* NaCuAs in No. 194, Ti_{Na}, 1 out of 8: DFT (PBEsol) (remark: doubtful) near-Fermi-level density of states (DOS, window half-width ≈ 0.4 eV) 0.451 states/eV per atom
* In2SeS in Cm, neutral S-on-Se antisite (site 2 of 3), 36-atom cell, from the pure elements: PBE+D3 (remark: doubtful: it includes the strain energy of another functional's geometry) energy of formation -0.18 eV
* niobium monocarbide (NbC) in No. 216, Hᵢ[0], C-rich limit, 32-atom supercell: DFT (PBE) (remark: doubtful: it includes the strain energy of another functional's geometry) energy of formation -0.12 eV
* rutile hafnia, (001) surface, 8.0 Å slab: DFT (LDA) electron affinity χ 2.32 eV; vs experiment: HfO2 (phase not stated): electron affinity = 2.5 eV
* molybdenum tetraphosphide (MoP₄) in No. 15, (001) surface, 8.1 Å slab: DFT (PBE) (remark: doubtful: it includes the strain energy of another functional's geometry) surface formation energy 0.97 J/m2
* Hf₂ZrS₆ in No. 12, 2D form, 1 monolayer: GLLB-SC theoretical E_gap 2.29 eV
* CaCu5-type LaCu₅: DFT (PBE) near-Fermi-level density of states (DOS, window half-width ≈ 0.4 eV) 0.615 states/eV per atom
* FeNiI2Br2, sheet: DFT (PBEsol) near-Fermi-level density of states (DOS, window half-width ≈ 0.4 eV) 0.719 states/eV per atom, degree of spin polarisation around E_F -71.00 %, maximum atom-resolved spin moment 3.359 Bohr magnetons
* KNaTe in No. 62, (001) surface, 14.1 Å slab: DFT (PBE) ionisation energy 3.55 eV
* copper indium diselenide (CuInSe₂) in No. 156, (112̄0) surface, 6.1 Å slab: DFT (PBEsol) ionisation energy 5.07 eV; vs experiment: CuInSe2 (I-42d): ionisation energy = 5.65 eV (single crystal, (011) face, photoelectron spectroscopy)
* Al₁₀Ga₂C₃ in No. 5: DFT (PBE) enthalpy of formation 0.29 eV/atom
* PtNiCu₂ in No. 8: BLYP (remark: doubtful) magnetic moment 0.00 Bohr magnetons per atom
* diamond cubic silicon in No. 227, (111) surface, H-passivated thin film, t = 12.6 Å: PET-MAD-S 1.6 (machine-learned potential) surface energy referenced to the bulk and molecular H₂ 0.205 J/m2
* mercury selenide (HgSe), (110)-cut slab, ca. 9 Å thick, outermost selenium exchanged for sulfur: LAK electron affinity χ 4.85 eV
* ordered InSb₀.₇₅As₀.₂₅ in No. 215: DFT (PBEsol) unit-cell parameter a 6.417 Å, ρ_calc 5.652 g/cm³, average distance from each atom to its closest neighbor 2.731 Å, average bond length from In to its 4 closest atoms 2.780 Å
* HfTiSiGe in No. 1, Ti_{Ge}[0] (next to 4 Hf, 2 Si and 3 Ti), 32 atoms per supercell, pure elements as reference: DFT (PBE) (remark: doubtful: it includes the strain energy of another functional's geometry) energy of formation 2.36 eV